{"formula": "In3As2Sb", "sg": "I-4m2", "xc": "WC", "computed VBM–CBM gap [eV]": 0.0}
{"formula": "rhombohedral Al4C3", "case": "ε_biax = -1.6% in the (0001) plane", "observed": "unstrained Al4C3 (R-3m): highest zone-centre phonon 864.4 cm⁻¹ (powder, Raman)", "xc": "PET-OMat-S (machine-learned potential)", "remark": "without LO-TO splitting", "top zone-centre optical mode [1/cm]": 822}
{"formula": "TaSiC2", "sg": "R3m", "xc": "GGA-PBEsol", "(ρλ)_avg over directions [10⁻¹⁶ Ω m²]": 15.17, "(ρλ)_ab [10⁻¹⁶ Ω m²]": 16.97, "out-of-plane (c-axis) ρλ product [10⁻¹⁶ Ω m²]": 12.52, "Poisson's ratio (Voigt–Reuss–Hill average)": 0.307, "longitudinal wave speed c_L in a polycrystal [km/s]": 6.464, "transverse elastic wave velocity in the polycrystal [km/s]": 3.410}
{"formula": "zinc-blende AlP", "case": "ε_biax = +1.6% in the (110) plane", "xc": "r2SCAN+D3(BJ)", "cell volume per atom [A^3/atom]": 21}
{"formula": "LiF", "case": "ε_biax = +0.5% in the (111) plane", "xc": "PBEsol+D3(BJ)", "energy difference ΔE with respect to the unstrained lattice [meV per atom]": -0.058, "mean in-plane normal stress in the tension-positive convention [GPa]": 0.910}
{"formula": "RhAl3", "sg": "Pm-3m", "xc": "GGA-PBEsol", "crystal density [g/cm3]": 5.377, "mean nearest-neighbor separation [Å]": 2.718, "a-axis length [Å]": 3.843, "mean bond length between the Rh site and its 12 nearest neighbours [Å]": 2.718}
{"formula": "hexagonal MoSiC2", "sg": "P63mc", "case": "cell parameters taken from ZrSiC2", "xc": "GGA-PBEsol", "remark": "doubtful", "density of states within about 0.2 eV of the Fermi energy [states/eV per atom]": 0.405}
{"formula": "trigonal TaW2", "sg": "P-3m1", "xc": "GGA-PBE", "cell volume per atom [A^3/atom]": 17}
{"formula": "HfTaCu2", "sg": "P-6m2", "xc": "r²SCAN", "(ρλ)_ab [10⁻¹⁶ Ω m²]": 9.262, "out-of-plane (c-axis) ρλ product [10⁻¹⁶ Ω m²]": 11.65}
{"formula": "rock-salt ScN", "sg": "Fm-3m", "case": "+2% uniaxial strain along [001]", "xc": "GGA-PBE", "density of states within about 0.2 eV of the Fermi energy [states/eV per atom]": 0.019, "energy difference ΔE with respect to the unstrained lattice [meV per atom]": 4.352, "uniaxial stress (tension positive) [GPa]": 6.214}
{"formula": "ZnO", "case": "ε_biax = +3.6% in the (0001) plane", "observed": "unstrained ZnO (P63mc): band gap 3.2 eV (bulk)", "xc": "HSE06@PBE", "computed minimum direct band gap [eV]": 2.541}
{"formula": "NbVFe2Sb2", "sg": "P-4m2", "xc": "GGA-PBEsol", "VRH shear modulus G [GPa]": 70.16, "VRH Young's modulus [GPa]": 186.3, "highest Gamma-point phonon wavenumber of the calculated cell [1/cm]": 343.5, "mixing enthalpy with respect to F-43m NbFeSb and F-43m VFeSb [meV per atom]": 14.12, "Poisson's ratio (Voigt–Reuss–Hill average)": 0.328, "longitudinal wave speed c_L in a polycrystal [km/s]": 5.694}
{"formula": "cubic Si3C5", "sg": "P-43m", "xc": "PET-OMAD-S (machine-learned potential)", "cell volume per atom [A^3/atom]": 9}
{"formula": "tetragonal AlBP2", "sg": "P-4m2", "xc": "GGA-PBEsol", "bulk modulus B [GPa]": 116}
{"formula": "B1 LiCl", "observed": "bulk modulus 31.9 GPa (isothermal, static compression)", "xc": "GGA-PBE", "bulk modulus B [GPa]": 32}
{"formula": "delafossite CuAlO2", "sg": "R-3m", "observed": "highest zone-centre phonon 767 cm⁻¹ (delafossite, powder, Raman spectroscopy)", "xc": "GGA-PBEsol", "remark": "without LO-TO splitting", "top zone-centre optical mode [1/cm]": 753}
{"formula": "trigonal SrAlGeH", "sg": "P3m1", "xc": "GGA-PBE", "electron effective mass m* [mₑ]": 0.22}
{"formula": "tetragonal HfTi2C3", "sg": "I4/mmm", "xc": "PET-OMAD-S (machine-learned potential)", "cell volume per atom [A^3/atom]": 11}
{"formula": "tetragonal NbWRhAl", "sg": "P4mm", "xc": "r²SCAN", "crystal density [g/cm3]": 10.88, "mean nearest-neighbor separation [Å]": 2.689, "a-axis length [Å]": 3.192, "lattice constant c [Å]": 6.090, "mean bond length between the W site and its 13 nearest neighbours [Å]": 2.876}
{"formula": "AlSb", "case": "pressurized to 6 GPa", "observed": "AlSb (F-43m) at ambient pressure: bulk modulus 59 GPa (polycrystal, 298 K)", "xc": "GGA-PBEsol", "bulk modulus B [GPa]": 79}
{"formula": "MgGeN2", "sg": "R-3m", "xc": "PET-MAD-S 1.6 (machine-learned potential)", "bulk modulus B [GPa]": 208}
{"formula": "Ir", "observed": "shear modulus 217 GPa, Young's modulus 517 GPa, C11 580 GPa (single crystal, 300 K), C12 252 GPa (0 K), C44 270 GPa (0 K)", "xc": "GGA-PBE", "density of states within about 0.4 eV of the Fermi energy [states/eV per atom]": 1.001, "VRH shear modulus G [GPa]": 220.8, "VRH Young's modulus [GPa]": 547.6, "c11 [GPa]": 587.1, "c12 [GPa]": 233.5, "c44 [GPa]": 256.1}
{"formula": "SiGe", "sg": "P-6m2", "case": "+1.2% biaxial strain in the (0001) plane", "xc": "GFN1-xTB (tight binding)", "cell volume per atom [A^3/atom]": 24}
{"formula": "NaCl", "observed": "band gap 8.97 eV", "xc": "HSE06@PBE", "computed VBM–CBM gap [eV]": 6.5}